{"compound": "MgB7", "space_group": "C2/m", "system": "substitutional Cd on the B site (site 2 of 5), on 1 of 56 sublattice sites", "method": "PET-OMat-S (machine-learned potential)", "substitution energy [eV]": 6.2}
{"compound": "CaCu2Si", "space_group": "P6_3/mmc", "system": "substitutional Zn on the Cu site, on 1 of 16 sublattice sites", "method": "r²SCAN", "length of lattice vector a [Å]": 4.071, "c lattice constant [Å]": 9.924, "average bond length at the dopant site (6 nearest neighbors) [Å]": 2.535, "ΔV_atom/V_atom [%]": 0.445}
{"compound": "YTaN2", "space_group": "P6_3/mmc", "system": "substitutional La on the Y site, on 1 of 8 sublattice sites", "method": "SevenNet-0 (machine-learned potential)", "substitution energy [eV]": 1.1}
{"compound": "IrNi3Si2", "space_group": "Pmc2_1", "method": "GGA-PBEsol", "electronic density of states near the Fermi level (within about 0.4 eV) [states/eV per atom]": 0.325}
{"compound": "Mg3Y3RhPd2", "space_group": "P-62m", "system": "(10-10) surface plane, d_slab = 6.3 Å", "method": "r²SCAN", "mean NN distance [Å]": 2.769, "film thickness t from the outermost nuclear positions [Å]": 4.853, "minimum distance between any two atoms [Å]": 2.650}
{"compound": "Al2O3", "space_group": "C2/c", "system": "(0 1 0) surface plane, d_slab = 11.5 Å", "method": "sX-LDA", "calculated minimum direct band gap [eV]": 5.010, "experiment": "bulk Al2O3 (α (sapphire), R-3c): band gap 8.8 eV"}
{"compound": "tetragonal double perovskite Sr2ZnWO6", "system": "(1 0 0) surface plane, d_slab = 5.5 Å", "method": "GGA-PBEsol", "IP [eV]": 5.1}
{"compound": "Pt4Cu3", "space_group": "R3", "method": "r²SCAN", "length of lattice vector a [Å]": 7.132, "c lattice constant [Å]": 6.596}
{"compound": "Ba2AlTaO6", "space_group": "Fm-3m", "system": "substitutional W on the Ta site, on 1 of 4 sublattice sites", "method": "r²SCAN", "remark": "doubtful: differences from other cells or methods may come from unequal k-meshes, smearings or other settings", "maximum atom-resolved spin moment [Bohr magnetons]": 0.527}
{"compound": "La3Te2S", "space_group": "P-3m1", "system": "Br substituting for Te, 1 in 8", "method": "PET-MAD-S 1.6 (machine-learned potential)", "substitution energy [eV]": 0.4}
{"compound": "Cu2Te", "space_group": "Cmcm", "system": "two-dimensional structure, 2-layer", "method": "r2SCAN+rVV10", "E_vac − E_F [eV]": 4.6}
{"compound": "Rb2KCu3As2", "space_group": "R-3m", "method": "r²SCAN", "volume per atom [Å^3/atom]": 27}
{"compound": "Mg6NiO8", "space_group": "Fm-3m", "system": "neutral Li interstitial, 60 atoms/cell", "method": "PBEsol+U", "M_tot per cell [Bohr magnetons]": 1, "maximum atom-resolved spin moment [Bohr magnetons]": 0.953}
{"compound": "MnAu8Cu2", "space_group": "C2/m", "system": "(1 1 0) surface plane, d_slab = 7.7 Å", "method": "r²SCAN", "remark": "doubtful: the result may have an error that comes from the set-up or the analysis", "maximum atom-resolved spin moment [Bohr magnetons]": 4.410}
{"compound": "B19 WIr", "system": "(0 0 1) surface plane, d_slab = 14.4 Å", "method": "GGA-PBEsol", "electronic density of states near the Fermi level (within about 0.2 eV) [states/eV per atom]": 0.788}
{"compound": "InMnF3", "space_group": "Ama2", "system": "(1 0 0) surface plane, d_slab = 8.1 Å", "method": "PBEsol+DMFT", "remark": "not the ground state", "largest persistent d-electron local moment in the paramagnet [Bohr magnetons]": 4.901, "maximum short-time (τ = 0) d-shell moment [Bohr magnetons]": 4.911}
{"compound": "SrSi7P10", "space_group": "P1", "method": "r²SCAN", "length of lattice vector a [Å]": 6.184, "b [Å]": 8.093, "c lattice constant [Å]": 8.195, "experiment": "a = 6.152, b = 8.042, c = 8.137 Å (single crystal, single-crystal X-ray diffraction, on the paper's own axes)"}
{"compound": "Mo2CoB2", "space_group": "Immm", "method": "GGA-PBEsol", "electronic density of states near the Fermi level (within about 0.2 eV) [states/eV per atom]": 0.528}
{"compound": "Cd3ZnSe3Te", "space_group": "R3m", "system": "neutral vacancy on the Te sublattice, 32 atoms/cell", "method": "sX-LDA", "calculated largest spacing between adjacent energy levels near the Fermi level [eV]": 1.741, "calculated E_LUMO − E_HOMO [eV]": 1.741}
{"compound": "MgCd2Zn4Te7", "space_group": "R3m", "system": "neutral O interstitial, 42-atom cell, chemical potentials of the pure elements", "method": "GGA-PBEsol", "energy of formation [eV]": -0.5}
{"compound": "BaPt2GeBi", "space_group": "P2_1/m", "system": "(1 0 0) surface plane, d_slab = 19.1 Å", "method": "HSE06", "calculated E_gap [eV]": 0.0}
{"compound": "W2S3Te", "system": "substitutional vanadium on the W site (next to 5 S and 1 Te) in a sheet, on 1 of 12 sublattice sites", "method": "r2SCAN+rVV10", "remark": "doubtful", "E_vac − E_CBM [eV]": 5.7}
{"compound": "CdZnSiO4", "space_group": "Cm", "system": "neutral vacancy on the Cd sublattice (6-fold site), 28 atoms/cell", "method": "B3PW91", "calculated largest spacing between adjacent energy levels near the Fermi level [eV]": 2.476, "maximum atom-resolved spin moment [Bohr magnetons]": 0.307}
{"compound": "BaCaSc8Ga10", "space_group": "I4/mmm", "method": "GGA-PBEsol", "electronic density of states near the Fermi level (within about 0.4 eV) [states/eV per atom]": 0.577, "energy of mixing ΔE_mix (reference states: CaSc4Ga5 and BaSc4Ga5, both in space group P4/mmm) [meV per atom]": 9.832}
{"compound": "W3MoS2Se6", "space_group": "P-6m2", "system": "neutral Mo self-interstitial, 36 atoms/cell", "method": "TASK", "remark": "doubtful: the moment doesn't fit the electron count, so bands are partly filled on this k-mesh", "M_tot per cell [Bohr magnetons]": 1.46, "maximum atom-resolved spin moment [Bohr magnetons]": 0.717}
{"compound": "Cu6Zn5Ge", "space_group": "P2/m", "system": "(0 0 1) surface plane, d_slab = 12.7 Å", "method": "LDA", "electronic density of states near the Fermi level (within about 0.2 eV) [states/eV per atom]": 0.289}
{"compound": "NaBa3BiO6", "space_group": "R-3c", "system": "substitutional F on the O site, on 1 of 24 sublattice sites", "method": "HSE06", "length of lattice vector a [Å]": 10.44, "c lattice constant [Å]": 12.15, "avg. dopant–NN distance [Å]": 2.541, "ΔV_atom/V_atom [%]": 1.277}
{"compound": "KBr3", "space_group": "R-3m", "method": "TASK", "calculated minimum direct band gap [eV]": 3.110}
{"compound": "TaNi9Sb2", "space_group": "P4/mmm", "system": "Nb substituting for Ta, 1 in 4", "method": "r2SCAN+SOC", "electronic density of states near the Fermi level (within about 0.4 eV) [states/eV per atom]": 0.646}
{"compound": "BaAl2S4", "space_group": "I422", "system": "(1 0 0) surface plane, d_slab = 15.3 Å", "method": "PBEsol+D3(BJ)", "remark": "doubtful: it includes the strain energy of another functional's geometry", "surface energy γ [J/m2]": 0.5}
{"compound": "Bi4SnSiO10", "space_group": "Cm", "method": "GGA-PBEsol", "volume per atom [Å^3/atom]": 15}
{"compound": "KLiNb2O6", "space_group": "R3", "method": "WC", "remark": "doubtful: it includes the strain energy of another functional's geometry", "energy of mixing ΔE_mix (reference states: LiNbO3 and KNbO3, both in space group R-3) [meV per atom]": 14.19}